DFT (PBEsol) gives a (11-20) slab of AgAu (~9 Å thick ({110} of the parent cubic lattice), outermost Ag replaced by Zn) a work function of 4.65 eV.
DFT (PBE) gives the (110) surface of CrFeCoSi in F-43m (8.0 Å film) (remark: doubtful) a work function of 4.72 eV.
r2SCAN+rVV10 predicts that the hexagonal Ge3C(10-10) surface in P63mc (15.6-Å-thick slab) has a work function of 4.91 eV.
DFT (PBEsol) gives the monoclinic PbSi5(110) surface in C2/m (7.8-Å-thick slab) a work function of 4.79 eV.
DFT (PBE) gives the tetragonal Nb2SrPbO6(100) surface in I-42m (11.5-Å-thick slab) a work function of 3.09 eV.
WC gives a Ge dopant on a Ga site (Ge(Ga)) in a sheet of GaInS2 (doped with 25% germanium) (remark: doubtful) a work function of 4.96 eV.
r2SCAN meta-GGA predicts that a (001) slab of Sn4Au (~10 Å thick, outermost Sn replaced by In) has a work function of 3.94 eV.
r2SCAN meta-GGA gives the hexagonal ReTiSi(10-10) surface in P-62m (13.8-Å-thick slab) a work function of 4.56 eV.
DFT (PBEsol) predicts that the (10-10) surface of Pt2Al3 in P-3m1 (11.0 Å film) has a work function of 4.74 eV.
vdW-DF-cx predicts that the orthorhombic NiPtCo(010) surface in Imm2 (9.1-Å-thick slab) has a work function of 4.83 eV.
DFT-LDA predicts that P on a lattice site (P(C)) in a sheet of carbon (1 in every 54 substituted) (remark: doubtful) has a work function of 4.57 eV.
DFT-LDA gives the tetragonal AlCoPt(100) surface in I4mm (4.1-Å-thick slab) a work function of 4.76 eV.
r2SCAN meta-GGA predicts that the monoclinic PtSeTe(010) surface in Cm (3.9-Å-thick slab) has a work function of 4.56 eV.
DFT (PBEsol) predicts that the cubic CuIrBeLi(110) surface in F-43m (7.8-Å-thick slab) has a work function of 3.63 eV.
When PtSi (Pnma) is measured, the work function is 5.4 eV (300 K). DFT (PBEsol) gives the orthorhombic platinum silicide(001) surface (11.8-Å-thick slab) a work function of 4.78 eV.
DFT (PBEsol) predicts that the orthorhombic Ni2CoFe5(010) surface in Cmm2 (5.8-Å-thick slab) has a work function of 4.95 eV.
r2SCAN meta-GGA gives the orthorhombic Al2Ni(001) surface in Immm (16.0-Å-thick slab) a work function of 4.15 eV.
Experiment gives ZrC (Fm-3m) a work function of 3.8 eV. DFT-LDA predicts that the (001) surface of rock-salt ZrC in Fm-3m (9.4 Å film) has a work function of 4.06 eV.
DFT-LDA gives the orthorhombic MoTi(100) surface in Cmmm (11.1-Å-thick slab) a work function of 3.91 eV.
In experiments on Ge2Sb2Te5 (metastable rock salt, Fm-3m), the work function is 5.1 eV (film, (111) face, laser photoemission). DFT-LDA predicts that the monoclinic GST(010) surface in Cm (9.2-Å-thick slab) has a work function of 4.99 eV.
revPBE gives an isolated sheet of Ti2Zr2Te7Se (remark: doubtful) a work function of 4.70 eV.
DFT (PBEsol) gives the B2 HgLi(110) surface (6.9-Å-thick slab) (remark: doubtful) a work function of 3.79 eV.
DFT (PBE) predicts that an As dopant on a Ge site (As(Ge)) in a sheet of Al2GeI2 (1 in every 7 substituted) has a work function of 4.59 eV.
DFT (PBEsol) gives the monoclinic NiPtGeSi(010) surface in P21/m (3.5-Å-thick slab) a work function of 4.52 eV.